{"compound": "ordered Mg0.25Zn0.75Se", "space_group": "No. 121", "method": "r2SCAN+rVV10", "cell volume per atom [Å³ per atom]": 23.3}
{"compound": "InYN2", "space_group": "No. 33", "method": "DFT (r2SCAN)", "cell volume per atom [Å³ per atom]": 16.7}
{"compound": "EuMoO4", "space_group": "I41/a", "method": "r2SCANh", "cell volume per atom [Å³ per atom]": 14.1}
{"compound": "Cu2CeTl2Se4", "space_group": "No. 12", "method": "hybrid DFT (HSE06)", "cell volume per atom [Å³ per atom]": 25.5}
{"compound": "InSb3S6", "space_group": "No. 160", "method": "r2SCAN+rVV10", "cell volume per atom [Å³ per atom]": 23.9}
{"compound": "HgAg2GeTeS3", "space_group": "No. 1", "method": "r2SCAN+rVV10", "cell volume per atom [Å³ per atom]": 24.3}
{"compound": "Os4CaSb12 skutterudite", "method": "DFT (r2SCAN)", "cell volume per atom [Å³ per atom]": 24.2}
{"compound": "Al2Cu2TeSe3", "space_group": "No. 5", "method": "r2SCAN+rVV10", "cell volume per atom [Å³ per atom]": 22.7}
{"compound": "K2Zr2O5", "space_group": "Pnna", "method": "r2SCAN+rVV10", "cell volume per atom [Å³ per atom]": 15.1, "experiment": "volume = 15.36 Å³/atom (diffraction)"}
{"compound": "Co7Ti", "space_group": "No. 225", "method": "DFT (r2SCAN)", "cell volume per atom [Å³ per atom]": 11.3}
{"compound": "Mn4ZrCaSi4", "space_group": "No. 123", "method": "DFT (r2SCAN)", "cell volume per atom [Å³ per atom]": 15.3}
{"compound": "In4Au3Sr2", "space_group": "No. 189", "method": "DFT (r2SCAN)", "cell volume per atom [Å³ per atom]": 25.2}
{"compound": "Be3ZnSe4", "space_group": "No. 215", "method": "DFT (r2SCAN)", "cell volume per atom [Å³ per atom]": 18.6}
{"compound": "Y2Ra2O5", "space_group": "No. 55", "method": "DFT (r2SCAN)", "cell volume per atom [Å³ per atom]": 18.6}
{"compound": "Cu2BeSnTe4", "space_group": "I-42m", "method": "r2SCAN+rVV10", "cell volume per atom [Å³ per atom]": 26.6}
{"compound": "YbPSe3", "space_group": "No. 148", "method": "r2SCAN+rVV10", "cell volume per atom [Å³ per atom]": 26.2}
{"compound": "InMgF5", "space_group": "No. 15", "method": "DFT (r2SCAN)", "cell volume per atom [Å³ per atom]": 14.3}
{"compound": "OsP4", "space_group": "No. 14", "method": "DFT (r2SCAN)", "cell volume per atom [Å³ per atom]": 15.9}
{"compound": "Ba3TaNb4O15", "space_group": "P4/mbm", "method": "DFT (r2SCAN)", "cell volume per atom [Å³ per atom]": 13.9}
{"compound": "ScAsS", "space_group": "No. 62", "method": "DFT (r2SCAN)", "cell volume per atom [Å³ per atom]": 19.8}
{"compound": "cubic SrSnO3", "space_group": "Pm-3m", "method": "DFT (r2SCAN)", "cell volume per atom [Å³ per atom]": 13.4, "experiment": "SrSnO3 (Pnma): volume = 13.07 Å³/atom (diffraction)"}
{"compound": "In2Ba4Te2Se5", "space_group": "No. 44", "method": "DFT (r2SCAN)", "cell volume per atom [Å³ per atom]": 42.0}
{"compound": "GaSiO3", "space_group": "P-31m", "method": "r2SCANh", "cell volume per atom [Å³ per atom]": 11.3}
{"compound": "Sc4SbS2", "space_group": "No. 12", "method": "r2SCAN+rVV10", "cell volume per atom [Å³ per atom]": 21.7}
{"compound": "InCu3", "space_group": "No. 59", "method": "DFT (r2SCAN)", "cell volume per atom [Å³ per atom]": 13.8}
{"compound": "CuHgAuSiS4", "space_group": "I-4", "method": "DFT (r2SCAN)", "cell volume per atom [Å³ per atom]": 20.5}
{"compound": "InZnPd", "space_group": "No. 63", "method": "r2SCAN+rVV10", "cell volume per atom [Å³ per atom]": 17.0}
{"compound": "SiAs4Se4", "space_group": "No. 164", "method": "r2SCAN+D4", "cell volume per atom [Å³ per atom]": 22.5}
{"compound": "Ti5NbC5", "space_group": "C2/m", "method": "DFT (r2SCAN)", "cell volume per atom [Å³ per atom]": 11.3}
{"compound": "ScInS3", "space_group": "R-3", "method": "r2SCAN+rVV10", "cell volume per atom [Å³ per atom]": 21.5}
{"compound": "Zn4Ni3Li2", "space_group": "No. 164", "method": "DFT (r2SCAN)", "cell volume per atom [Å³ per atom]": 12.1}
{"compound": "GaAgGe2Se6", "space_group": "No. 9", "method": "DFT (r2SCAN)", "cell volume per atom [Å³ per atom]": 27.3}